Simulation summary

TiSiC2 (P3m1), -1% uniaxial strain along [0001]
functional: PET-MAD-S 1.6 (machine-learned potential)
V/N: 12 Å3/atom

Ca2NH (P-3m1)
functional: DFT-r2SCAN
V/N: 16 Å3/atom
measured: Ca2NH (Fd-3m): volume 16.28 Å³/atom (293 K, diffraction)

IMgSbSe$_2$ (C2/m)
functional: DFT-PBEsol
V/N: 27 Å3/atom

As$_3$Ba$_4$BiCd$_2$ (Cm)
functional: DFT-r2SCAN
V/N: 35 Å3/atom

Ba$_2$PoTe (P4/mmm)
functional: DFT-HSE06
V/N: 45 Å3/atom

Br$_2$CsIn (R$\bar{3}$m), +1.5% (0001) biaxial strain
functional: DFT-r2SCAN
V/N: 43 Å3/atom

AlNbPd$_2$ (P4/mmm), at 8 gigapascals
functional: DFT-PBEsol
V/N: 14 Å3/atom

Al$_3$As$_3$GaSb (Pmm2)
functional: DFT-r2SCAN
V/N: 24 Å3/atom